Simulation summary

Compound & Symmetry & System & Theory & Remark & Result & experimental value \\
\hline
RhTi$_{3}$Hf$_{2}$ & R-3m, No. 166 & - & r2SCAN meta-GGA & doubtful & phonon resistivity ρ$_{ph}$ perpendicular to c at T = 300 K 116.9 μΩ-cm; phonon resistivity ρ$_{ph}$ parallel to c at T = 300 K 87.05 μΩ-cm; total EPC strength λ 0.720; electronic MFP λ$_{e}$ (T = 300 K) 1.429 nm & - \\
Ag$_{2}$YSr & P4/mmm, No. 123 & - & r2SCAN meta-GGA & - & phonon resistivity ρ$_{ph}$ perpendicular to c at T = 300 K 19.43 μΩ-cm; phonon resistivity ρ$_{ph}$ parallel to c at T = 300 K 25.18 μΩ-cm; total EPC strength λ 0.435; electronic MFP λ$_{e}$ (T = 300 K) 6.244 nm & - \\
Mo$_{3}$TaNb$_{2}$ & P4mm, No. 99 & - & r2SCAN meta-GGA & - & phonon resistivity ρ$_{ph}$ perpendicular to c at T = 300 K 5.998 μΩ-cm; phonon resistivity ρ$_{ph}$ parallel to c at T = 300 K 9.501 μΩ-cm; total EPC strength λ 0.325; electronic MFP λ$_{e}$ (T = 300 K) 12.82 nm & - \\
Cu$_{2}$RhMg$_{3}$ & P-3m1, No. 164 & - & r2SCAN meta-GGA & - & phonon resistivity ρ$_{ph}$ perpendicular to c at T = 300 K 7.497 μΩ-cm; phonon resistivity ρ$_{ph}$ parallel to c at T = 300 K 7.060 μΩ-cm; total EPC strength λ 0.285; electronic MFP λ$_{e}$ (T = 300 K) 13.14 nm & - \\
AlIn$_{2}$P$_{3}$ & P-3m1, No. 164 & - & r2SCAN meta-GGA & - & phonon resistivity ρ$_{ph}$ perpendicular to c at T = 300 K 72.87 μΩ-cm; phonon resistivity ρ$_{ph}$ parallel to c at T = 300 K 67.42 μΩ-cm; total EPC strength λ 1.319; electronic MFP λ$_{e}$ (T = 300 K) 2.061 nm & - \\
TaMo7 & I4/mmm & - & r2SCAN meta-GGA & - & phonon resistivity ρ$_{ph}$ perpendicular to c at T = 300 K 5.483 μΩ-cm; phonon resistivity ρ$_{ph}$ parallel to c at T = 300 K 5.901 μΩ-cm; total EPC strength λ 0.309; electronic MFP λ$_{e}$ (T = 300 K) 15.26 nm & - \\
MgCa$_{5}$ & P-62m, No. 189 & - & r2SCAN meta-GGA & - & phonon resistivity ρ$_{ph}$ perpendicular to c at T = 300 K 31.62 μΩ-cm; phonon resistivity ρ$_{ph}$ parallel to c at T = 300 K 42.21 μΩ-cm; total EPC strength λ 0.194; electronic MFP λ$_{e}$ (T = 300 K) 9.195 nm & - \\
Al$_{2}$CuNiZn$_{2}$Ti$_{2}$ & P-4m2, No. 115 & - & r2SCAN meta-GGA & - & phonon resistivity ρ$_{ph}$ perpendicular to c at T = 300 K 47.69 μΩ-cm; phonon resistivity ρ$_{ph}$ parallel to c at T = 300 K 46.22 μΩ-cm; total EPC strength λ 0.609; electronic MFP λ$_{e}$ (T = 300 K) 3.269 nm & - \\
MoAs & P-6m2 & -3% uniaxial strain along [0001], other dimensions held & DFT (PBEsol) & - & phonon resistivity ρ$_{ph}$ perpendicular to c at T = 300 K 13.40 μΩ-cm; phonon resistivity ρ$_{ph}$ parallel to c at T = 300 K 9.733 μΩ-cm; total EPC strength λ 0.238; electronic MFP λ$_{e}$ (T = 300 K) 10.11 nm & - \\
VNbC & P4/nmm, No. 129 & - & r2SCAN meta-GGA & - & phonon resistivity ρ$_{ph}$ perpendicular to c at T = 300 K 12.63 μΩ-cm; total EPC strength λ 0.330; electronic MFP λ$_{e}$ (T = 300 K) 9.619 nm & - \\
delafossite CoPdO$_{2}$ & - & - & r2SCAN meta-GGA & - & phonon resistivity ρ$_{ph}$ perpendicular to c at T = 300 K 3.220 μΩ-cm; phonon resistivity ρ$_{ph}$ parallel to c at T = 300 K 954.8 μΩ-cm; total EPC strength λ 0.060; electronic MFP λ$_{e}$ (T = 300 K) 49.46 nm & resistivity = 3.1 μΩ cm (delafossite 3R, in the basal plane, 295 K, four-wire transport on focused-ion-beam-patterned crystal), resistivity = 2100 μΩ cm (delafossite, along c, 298 K) \\
Ag$_{2}$Cd$_{2}$CaBa & P-3m1, No. 164 & - & r2SCAN meta-GGA & - & phonon resistivity ρ$_{ph}$ perpendicular to c at T = 300 K 18.55 μΩ-cm; phonon resistivity ρ$_{ph}$ parallel to c at T = 300 K 61.32 μΩ-cm; total EPC strength λ 0.389; electronic MFP λ$_{e}$ (T = 300 K) 6.981 nm & - \\
Zr$_{2}$SiSb$_{3}$ & P-4m2, No. 115 & - & r2SCAN meta-GGA & - & phonon resistivity ρ$_{ph}$ perpendicular to c at T = 300 K 20.43 μΩ-cm; phonon resistivity ρ$_{ph}$ parallel to c at T = 300 K 118.7 μΩ-cm; total EPC strength λ 0.290; electronic MFP λ$_{e}$ (T = 300 K) 10.40 nm & - \\
MgLaPtAu & R3m & - & r2SCAN meta-GGA & - & phonon resistivity ρ$_{ph}$ perpendicular to c at T = 300 K 13.68 μΩ-cm; phonon resistivity ρ$_{ph}$ parallel to c at T = 300 K 29.17 μΩ-cm; total EPC strength λ 0.274; electronic MFP λ$_{e}$ (T = 300 K) 10.76 nm & - \\
GaPt$_{2}$Zn$_{4}$Si & P-6m2, No. 187 & - & r2SCAN meta-GGA & - & phonon resistivity ρ$_{ph}$ perpendicular to c at T = 300 K 7.786 μΩ-cm; phonon resistivity ρ$_{ph}$ parallel to c at T = 300 K 71.42 μΩ-cm; total EPC strength λ 0.270; electronic MFP λ$_{e}$ (T = 300 K) 17.78 nm & - \\
Ga$_{3}$Pd$_{2}$La & P6/mmm, No. 191 & on the lattice of LaCu2Ga3 & DFT (PBEsol) & - & phonon resistivity ρ$_{ph}$ perpendicular to c at T = 300 K 18.88 μΩ-cm; phonon resistivity ρ$_{ph}$ parallel to c at T = 300 K 18.05 μΩ-cm; total EPC strength λ 0.588; electronic MFP λ$_{e}$ (T = 300 K) 6.482 nm & - \\